Calculated properties

CuIr2Zn5 (I4/mmm) by vdW-DF-C09 → density of states within about 0.2 eV of the Fermi level 0.378 states/eV per atom
Ti3Se5Te (R3), on the lattice of Hf3Se5Te by vdW-DF-cx → density of states within about 0.2 eV of the Fermi level 0.337 states/eV per atom
C4MoZr4 (I4/m) by DFT (r2SCAN) → density of states within about 0.2 eV of the Fermi level 0.412 states/eV per atom, shear modulus (Hill average) 142.3 GPa, Young's modulus (Hill average) 346.5 GPa, elastic constant C11 422.4 GPa, elastic constant C12 101.5 GPa, elastic constant C13 95.73 GPa
H6TiZn (R-3m) by rSCAN → density of states within about 0.2 eV of the Fermi level 0.294 states/eV per atom
Fe3Ge2 (R-3m), spins parallel by PBEsol+SOC → density of states within about 0.2 eV of the Fermi level 0.678 states/eV per atom, largest spin moment on one atom 1.676 μB, largest orbital moment on one atom, in size 0.049 μB
Mg2P2Pd5 (P4/mmm) by r2SCAN+rVV10 → density of states within about 0.2 eV of the Fermi level 0.204 states/eV per atom
Hf3SSe2Te3 (P3m1), -0.8% biaxial strain in the (0001) plane by OFR2 → density of states within about 0.2 eV of the Fermi level 0.200 states/eV per atom
GeTi3 (Pm-3n) by AM05 → density of states within about 0.2 eV of the Fermi level 1.498 states/eV per atom
W (Fd-3m), +2.25% biaxial strain in the (001) plane, other dimensions held by WC → density of states within about 0.2 eV of the Fermi level 1.450 states/eV per atom
Cr2N4NbW (P3m1) by DFT-PBEsol → density of states within about 0.2 eV of the Fermi level 0.429 states/eV per atom
NiAs-type MoN (P63/mmc), +1.8% shear strain between [11-20] and [1-100] by MS2 → density of states within about 0.2 eV of the Fermi level 0.463 states/eV per atom, mean Fermi velocity 7.000 10⁵ m/s
As2CCu6 (P-31m), at 10 GPa by HSE03 → density of states within about 0.2 eV of the Fermi level 0.099 states/eV per atom
CuSe2Br6 (P-1), at 1 GPa by r2SCAN+D3(BJ) → density of states within about 0.2 eV of the Fermi level 0.408 states/eV per atom
Au6PbSr2 (Fm-3m) by hybrid DFT (HSE06) → density of states within about 0.2 eV of the Fermi level 0.317 states/eV per atom
As3B2In2N (Amm2), at 6 GPa by MVS (remark: doubtful) → density of states within about 0.2 eV of the Fermi level 0.341 states/eV per atom
S6Sn2Ti (P-31m) by LDA (VWN) → density of states within about 0.2 eV of the Fermi level 0.150 states/eV per atom
O6V2W (C2), spins ferromagnetic by DFT (r2SCAN) → density of states within about 0.2 eV of the Fermi level 0.167 states/eV per atom, spin polarisation near the Fermi level 93.32 %, largest spin moment on one atom 1.630 μB [observed: O6V2W (P42/mnm): ordered moment = 0.9 μB (for V, neutron powder diffraction)]
AlCu4Sc5 (P4/mmm) by DFT (LDA) → density of states within about 0.2 eV of the Fermi level 0.743 states/eV per atom
Ga2Mg3Pd4 (P-3m1), +1.2% biaxial strain in the (0001) plane by SOGGA → density of states within about 0.2 eV of the Fermi level 0.368 states/eV per atom, mean in-plane stress, positive in tension 2.879 GPa
ReS6V2 (Cm), +1.5% uniaxial strain along [010], other dimensions held by r2SCAN+rVV10 → density of states within about 0.2 eV of the Fermi level 0.410 states/eV per atom, energy relative to the unstrained cell 2.518 meV/atom, uniaxial stress, positive in tension 3.128 GPa
HfPTi (P-62m), +1% uniaxial strain along [11-20], other dimensions held by DFT (r2SCAN) → density of states within about 0.2 eV of the Fermi level 0.870 states/eV per atom, energy relative to the unstrained cell 1.367 meV/atom, uniaxial stress, positive in tension 2.864 GPa
TaNbCo5Ni (P4/mmm) by r2SCAN-L → density of states within about 0.2 eV of the Fermi level 0.909 states/eV per atom
Pd3Ta (Pmmn) by r2SCAN+rVV10 → density of states within about 0.2 eV of the Fermi level 0.493 states/eV per atom
BaGa5Ru2 (Immm), +1% biaxial strain in the (001) plane, other dimensions held by DFT (r2SCAN) → density of states within about 0.2 eV of the Fermi level 0.449 states/eV per atom
ZrTaSnTe6 (Cm) by optB88-vdW → density of states within about 0.2 eV of the Fermi level 0.384 states/eV per atom
BaMn2NP (Cmcm), at 10 GPa by DFT-PBEsol (remark: not the ground state) → density of states within about 0.2 eV of the Fermi level 0.760 states/eV per atom, spin polarisation near the Fermi level -16.49 %, largest spin moment on one atom 0.916 μB
AgAlScSn (Pmmm) by DFT (r2SCAN) → density of states within about 0.2 eV of the Fermi level 0.307 states/eV per atom, mean Fermi velocity 7.886 10⁵ m/s, shear modulus (Hill average) 45.85 GPa, Young's modulus (Hill average) 116.7 GPa, Poisson's ratio (Hill average) 0.273, longitudinal speed of sound in a polycrystal 4.793 km/s
NbCr2InB4 (Pmmm), on the lattice of VCr2InB4 by hybrid DFT (HSE06) → density of states within about 0.2 eV of the Fermi level 0.263 states/eV per atom
SrAu2GaAl (I-4m2) by DFT (r2SCAN) → density of states within about 0.2 eV of the Fermi level 0.459 states/eV per atom
AgPdPtZn (I4/mmm) by r2SCAN+SOC → density of states within about 0.2 eV of the Fermi level 0.330 states/eV per atom
Ru3As (Pm-3n) by HISS → density of states within about 0.2 eV of the Fermi level 0.827 states/eV per atom
NiSbSn (R-3m), -0.5% biaxial strain in the (0001) plane by rSCAN → density of states within about 0.2 eV of the Fermi level 0.490 states/eV per atom